Ca2YInSe5 (Cmc2_1, orthorhombic) was studied in GGA-PBEsol, where its hole eff. mass (directional harmonic avg.) equals 0.715 m₀.

Within TPSS, anti-Ruddlesden–Popper Ca4As2O (I4/mmm) (+2% uniaxial strain along [001], other dimensions held) is found to have a hole eff. mass (directional harmonic avg.) of 0.327 m₀.

La4Ti3O12 (R-3, rhombohedral) (biaxially strained by -0.75% in the (0001) plane) was studied in GGA-PBEsol (remark: doubtful), where its hole eff. mass (directional harmonic avg.) equals 1.283 m₀.

WMo3S4Se4 (Pm, monoclinic) (biaxially strained by -2% in the (001) plane) was studied in rev-vdW-DF2, where its hole eff. mass (directional harmonic avg.) equals 1.134 m₀, its strain energy equals 12.63 meV atom⁻¹ and its average in-plane stress (tensile positive) equals -5.264 GPa.

LuTaO4 (lutetium orthotantalate) (P-4m2, tetragonal) was studied in GGA-PBEsol, where its hole eff. mass (directional harmonic avg.) equals 1.392 m₀.

Zn4HfSiO8 (I-4, tetragonal) was studied in r²SCAN (remark: doubtful), where its hole eff. mass (directional harmonic avg.) equals 3.250 m₀.

Within r²SCAN, Si5GeN8 (Cc) (+1% biaxial strain in the (001) plane) (remark: doubtful) is found to have a hole eff. mass (directional harmonic avg.) of 1.353 m₀.

NaCrSe2 (R-3m, rhombohedral) was studied in GGA-PBEsol (remark: doubtful), where its hole eff. mass (directional harmonic avg.) equals 2.943 m₀.

B1 silver monochloride was studied in GGA-PBE, where its hole eff. mass (directional harmonic avg.) equals 0.734 m₀.

Within GGA-PBE, rutile magnesium difluoride (-0.8% [110] uniaxial strain) is found to have a hole eff. mass (directional harmonic avg.) of 3.060 m₀, a strain energy of 0.554 meV atom⁻¹ and a σ (uniaxial, tension positive) of -1.459 GPa.

Within GGA-PBE, SiGe (Pmm2, orthorhombic) (+3% biaxial strain parallel to (001), zero out-of-plane strain) (remark: doubtful: the gap is so narrow that the bands may be inverted) is found to have a hole eff. mass (directional harmonic avg.) of 0.102 m₀.

Within GGA-PBEsol, Cd3Zn2S3Se2 (Cm, monoclinic) (uniaxially strained by +2.25% along [001], zero transverse strain) is found to have a hole eff. mass (directional harmonic avg.) of 0.242 m₀, a strain energy of 3.493 meV atom⁻¹ and a σ (uniaxial, tension positive) of 2.352 GPa.

Bi3AsO7 (P-1, triclinic) (biaxially strained by +0.5% in the (001) plane) was studied in DFT-LDA, where its hole eff. mass (directional harmonic avg.) equals 1.847 m₀.

As measured, unstrained MnTiO3 (R-3) has an ordered moment of 4.55 μB (powder, for Mn, 4.2 K, neutron diffraction). Within GGA-PBEsol, manganese metatitanate-I (-1% [0001] uniaxial strain) is found to have a hole eff. mass (directional harmonic avg.) of 2.341 m₀, a largest atomic spin magnetic moment of 4.135 μB, a strain energy of 0.653 meV atom⁻¹ and a σ (uniaxial, tension positive) of -1.836 GPa.

In2PI (P-6m2, hexagonal) was studied in GGA-PBEsol, where its hole eff. mass (directional harmonic avg.) equals 0.670 m₀.

Within r2SCAN+D3(BJ), In4S3Se3 (P2/m, monoclinic) (remark: doubtful) is found to have a hole eff. mass (directional harmonic avg.) of 0.747 m₀.

Within PBE+D3, GeSiO4 (P2_1, monoclinic) is found to have a hole eff. mass (directional harmonic avg.) of 2.439 m₀.

Within rev-vdW-DF2, MnHfO2Br2 (Pmm2, orthorhombic) (remark: doubtful) is found to have a hole eff. mass (directional harmonic avg.) of 1.691 m₀.

Cd2SnMgO4 (Pmm2) was studied in GGA-PBE, where its hole eff. mass (directional harmonic avg.) equals 2.625 m₀.

Li5TaO5 (C2/m) (-0.8% uniaxial strain along [100]) was studied in optB88-vdW (remark: doubtful), where its hole eff. mass (directional harmonic avg.) equals 1.905 m₀.

Within r²SCAN, In2GaAlS6 (R3, rhombohedral) is found to have a hole eff. mass (directional harmonic avg.) of 0.675 m₀.

half-Heusler HfNiSi (biaxially strained by +1.5% in the (001) plane) was studied in r²SCAN, where its hole eff. mass (directional harmonic avg.) equals 0.551 m₀.

TiSn2SiO8 (Cmm2) was studied in r²SCAN, where its hole eff. mass (directional harmonic avg.) equals 1.624 m₀.

Sc2InAlN4 (R-3m, rhombohedral) was studied in GGA-PBEsol, where its hole eff. mass (directional harmonic avg.) equals 0.626 m₀.

Within GGA-PBE, Os4GeSi3 (R3, rhombohedral) (biaxially strained by +3% in the (11-20) plane) (remark: doubtful: the gap is so narrow that the bands may be inverted) is found to have a hole eff. mass (directional harmonic avg.) of 0.764 m₀.

SrSnO3 (P4/mbm) (-2.25% biaxial strain in the (001) plane) was studied in GGA-PBE, where its hole eff. mass (directional harmonic avg.) equals 0.996 m₀ and its average in-plane stress (tensile positive) equals -5.938 GPa.

Within GGA-PBE, alpha-CdSO4 (Pmn21) (+3% biaxial strain in the (100) plane, other dimensions held) (remark: doubtful) is found to have a hole eff. mass (directional harmonic avg.) of 6.364 m₀.

Within rev-vdW-DF2, Mo4Te7S (Cm) (remark: doubtful) is found to have a hole eff. mass (directional harmonic avg.) of 2.963 m₀.

delafossite CuTaN2 (R-3m) was studied in r²SCAN, where its hole eff. mass (directional harmonic avg.) equals 0.349 m₀.

Within GGA-PBE, Ga3AlAs4 (R3m) is found to have a hole eff. mass (directional harmonic avg.) of 0.076 m₀.

Within mBJ, AlBiO4 (P3_221, trigonal) (remark: doubtful) is found to have a hole eff. mass (directional harmonic avg.) of 7.468 m₀.

Within GGA-PBEsol, GeSi3 (Cm, monoclinic) (biaxially strained by -1% in the (001) plane) is found to have a hole eff. mass (directional harmonic avg.) of 0.179 m₀, a strain energy of 2.816 meV atom⁻¹ and an average in-plane stress (tensile positive) of -2.154 GPa.